When Br3Cl3Cs2Pb2 (P4mm, No. 99) is calculated with HSE06@PBE, the calculated Eg^dir is 2.325 eV. Measurements on CsPbBr1.5Cl1.5 (alloy, Pnma) find a band gap of 2.72 eV.

We ran revTPSS on BaHf2O6Sr (P4/mmm, No. 123) (+1% (001) biaxial strain) and found that its calculated Eg^dir is 3.883 eV.

When AlN7Sc3Y3 (Cm, No. 8) is calculated with hybrid DFT (HSE06), the calculated Eg^dir is 1.980 eV.

When HfZrTi2O8 (P422) is calculated with hybrid DFT (HSE06), the calculated Eg^dir is 4.714 eV.

When wurtzite LiF (P63mc) is calculated with GW (G0W0 from PBEsol), the calculated Eg^dir is 12.04 eV. In the lab, LiF (Fm-3m) shows a band gap of 13.6 eV (direct).

We ran B3LYP on ordered Sc0.5In0.5N (Pna21, No. 33) and found that its calculated Eg^dir is 3.754 eV.

When Ga4TeSe3 (P3m1) (+1% biaxial strain in the (0001) plane, other dimensions held) is calculated with PBE+D3(BJ), the calculated Eg^dir is 0.299 eV.

When AsScSe2Te (R3m, No. 160) is calculated with GW (G0W0 from PBE) (remark: doubtful: the step to a band edge, which was taken from another method's bands, may not hold here), the calculated Eg^dir is 0.541 eV.

We ran HSE06@PBE on tantala (C2/m, No. 12) (-1% (001) biaxial strain) and found that its calculated Eg^dir is 3.895 eV. Experiment gives unstrained Ta2O5 (Amm2) a band gap of 4.0 eV (powder, diffuse reflectance).

We ran DFT-LDA on ordered Ge0.2Si0.8 (C2/m, No. 12) (under uniaxial strain of +2% in the [010] direction) and found that its calculated Eg^dir is 0.929 eV.

We ran DFT (PBEsol) on silica (Pccn, No. 56) (+3% (100) biaxial strain) and found that its calculated Eg^dir is 5.230 eV. When unstrained SiO2 (P42/mnm) is measured, the optical gap is 8.75 eV (single crystal, 290 K, optical absorption threshold).

We ran HSE06@PBE on Au3S2TaTe2 (Cmm2, No. 35) (-0.8% (010) biaxial strain) and found that its calculated Eg^dir is 1.956 eV.